CaLa₂O₆Ti (P2₁/c), +1.5% uniaxial strain along [010], other dimensions held; GGA-PBEsol (remark: doubtful); m_h* (harmonic average over directions): 2.801 m_e
O₆Si₂Zr (Immm); mBJ (remark: doubtful); m_h* (harmonic average over directions): 2.442 m_e
β-tungsten disilicide, -1.5% biaxial strain in the (0001) plane; MACE-MPA-0+D3(BJ) (machine-learned potential); lowest Γ-point phonon frequency excluding acoustic modes (imaginary reported as negative): 133.2 cm-1
O₆SnSr₂Ti (Amm2); HSEsol; theoretical minimum direct energy gap: 4.626 eV
Fe₉PrSi₄ (I4/mcm); GGA-PBE; volume: 12.6 Å^3/atom
MoS2, sheet, +2.4% biaxial strain in its plane; REBO (force field) (remark: without LO-TO splitting); top zone-centre optical mode: 495 cm-1
SSeV, isolated sheet; rSCAN; magnetic moment: 0.32 μB/atom
O₆Pb₂SnZr (P4mm); MACE-MPA-0 (machine-learned potential); heat of formation: -2.06 eV per atom
Ba₂MnO₆S (Fm-3m); r²SCAN; magnetic moment: 0.00 μB/atom
BiScSe₂Te (R3m); PET-MAD-S 1.6+D3(BJ) (machine-learned potential); lowest Γ-point phonon frequency excluding acoustic modes (imaginary reported as negative): 44.31 cm-1
Cu₄Ni (C2/m), -3% biaxial strain in the (001) plane; GGA-PBE; volume: 11.4 Å^3/atom
AlN₆Sc₅ (P31m); RPBE; m_h* (harmonic average over directions): 0.388 m_e
CuGaOS (P3m1); SevenNet-l3i5 (machine-learned potential); elastic modulus C44: 20.93 GPa; Poisson's ratio from the Hill-averaged bulk and shear moduli: 0.385; polycrystalline longitudinal elastic wave velocity v_l: 4.383 km/s; S-wave velocity of the polycrystalline material: 1.898 km/s; Debye temperature from elastic constants: 257.4 K
HfMoO₅ (Pm), +1.5% biaxial strain in the (001) plane; PET-OMat-S+D3(BJ) (machine-learned potential); volume: 13.9 Å^3/atom
S₃SeSn₂ (Pm), on the lattice of W2S3Se; PBE+D3(BJ); nearest-neighbor distance averaged over all atoms: 2.401 angstrom; average of the 6 shortest interatomic distances from the Sn site: 2.744 angstrom
I-AuBr (I41/amd); PET-MAD-S 1.6+D3(BJ) (machine-learned potential); volume: 27.9 Å^3/atom [expt.: volume 27.85 Å³/atom (diffraction)]
hydrophilite (calcium chloride), +2.4% biaxial strain in the (010) plane, other dimensions held; GGA-PBE; theoretical minimum direct energy gap: 5.304 eV [expt.: unstrained CaCl2 (Pnnm): band gap 10.5 eV (single crystal, XPS and quantum yield)]
TaNb2CO2 (Cm), +1.5% uniaxial strain along [010]; PET-OMat-S (machine-learned potential); volume: 11.5 Å^3/atom
Nb2Mo2O11 (R-3m); SevenNet-l3i5+D3(BJ) (machine-learned potential); G_H: 23.02 GPa; E_VRH: 58.61 GPa; elastic modulus C11: 128.6 GPa; elastic modulus C12: 61.83 GPa; elastic modulus C13: 24.76 GPa; elastic modulus C33: 29.85 GPa
O₃ScY (R-3), on the lattice of ScInO3; HSE; theoretical minimum direct energy gap: 6.519 eV
eta2-AlCu (C2/m), -2.4% biaxial strain in the (001) plane; LDA; volume: 12.9 Å^3/atom [expt.: unstrained AlCu (C2/m): volume 14.03 Å³/atom (diffraction)]
beta′-AuZn; PET-OMAD-S (machine-learned potential); volume: 15.3 Å^3/atom [expt.: volume 16.23 Å³/atom (diffraction)]
diphosphorus triselenide (R-3m); r²SCAN+rVV10; theoretical minimum direct energy gap: 0.486 eV
CrFe₃O₆ (R3), -2% biaxial strain in the (0001) plane; PET-OMat-S (machine-learned potential); strain-induced change in total energy: 9.142 meV/atom; mean in-plane stress σ_∥ (positive = tensile): -6.988 GPa
Cl₆CuRb₂Sb (P-3m1); revPBE; theoretical electronic band gap: 1.89 eV
HfO₈SiZr₂ (C2/m); SCAN (remark: doubtful: it includes the strain energy of another functional's geometry); heat of formation: -3.48 eV per atom
Ge₅Si₃Sn₂ (I-4m2); GGA-PBEsol; lattice constant a: 4.070 angstrom; lattice parameter c: 28.85 angstrom; volumetric mass density: 4.758 g/cc; nearest-neighbor distance averaged over all atoms: 2.462 angstrom; d_min(Si–first shell): 2.427 angstrom; d_max from Si to its first coordination shell: 2.438 angstrom
Cd₂F₆Hg (P-3m1), +3% biaxial strain in the (0001) plane, other dimensions held; AM05; theoretical minimum direct energy gap: 1.885 eV
MgO₂Zn (P4/mmm), +1.5% biaxial strain in the (001) plane; GGA-PBEsol; strain-induced change in total energy: 3.489 meV/atom; mean in-plane stress σ_∥ (positive = tensile): 3.979 GPa
GeIn₂O₇Sn (Cm); MACE-MPA-0 (machine-learned potential); lowest Γ-point phonon frequency excluding acoustic modes (imaginary reported as negative): 74.73 cm-1
MoSe₄W (P-6m2), +0.5% biaxial strain in the (0001) plane; GFN1-xTB (tight binding); theoretical minimum direct energy gap: 1.235 eV [expt.: unstrained MoSe4W (alloy, P63/mmc): smallest direct gap 1.6 eV (80 K, reflectance)]
B₂FeNi (Pmn2₁), -2.4% biaxial strain in the (001) plane; PET-MAD-S 1.6 (machine-learned potential); strain-induced change in total energy: 12.79 meV/atom; mean in-plane stress σ_∥ (positive = tensile): -11.37 GPa